tetragonal MgCuP in P4/nmm
functional: HSE
atomic volume: 15.1 Å³/atom

hexagonal Ti₂VB₆ in P6/mmm
functional: r²SCAN
atomic volume: 8.2 Å³/atom

orthorhombic GeTe (germanium(II) telluride) in Cmcm
functional: PET-MAD-S 1.6 (machine-learned potential)
atomic volume: 27.1 Å³/atom
measured: GeTe (Fm-3m): volume 26.81 Å³/atom (diffraction)

monoclinic Mg₃Zn₃S₂Se₄ in Cm
functional: HSE
atomic volume: 23.5 Å³/atom

TiO2(B) in C2/m, -0.5% uniaxial strain along [010]
functional: TM
atomic volume: 12.1 Å³/atom
measured: unstrained TiO2 (P42/mnm): volume 10.40 Å³/atom (diffraction)

monoclinic SrHfNb₂O₈ in C2/m
functional: r²SCAN
atomic volume: 16.7 Å³/atom

monoclinic In₂BNSb₂ in Cm
functional: HSE
atomic volume: 21.7 Å³/atom

Cd2STe in R3m
functional: PBEsol+U
atomic volume: 29.4 Å³/atom